Simulation summary

rock-salt GaTe in No. 225
functional: r2SCAN
volume: 25.2 Å³/atom
lab value: GaTe (C2/m): volume 29.94 Å³/atom (diffraction)